Simulation summary

orthorhombic Fe2CoPdNi4 (space group Pmmm) by EAM (force field) → V/N 11.7 A^3/atom
triclinic SnGeSi2O8 (space group P1), under uniaxial strain of +0.8% in the [001] direction by rigid-ion Morse (force field) → V/N 18.0 A^3/atom
paraelectric LiNbO3 (space group R-3c), +1.5% biaxial strain in the (0001) plane by SevenNet-0 (machine-learned potential) → V/N 11.4 A^3/atom [lab value: unstrained LiNbO3 (R-3c): volume 10.29 Å³/atom (diffraction)]
monoclinic Ni3Sn4 (space group C2/m), (010)-plane biaxial strain: +1.6% by GGA-PBEsol → V/N 17.7 A^3/atom [lab value: unstrained Ni3Sn4 (C2/m): volume 17.86 Å³/atom (diffraction)]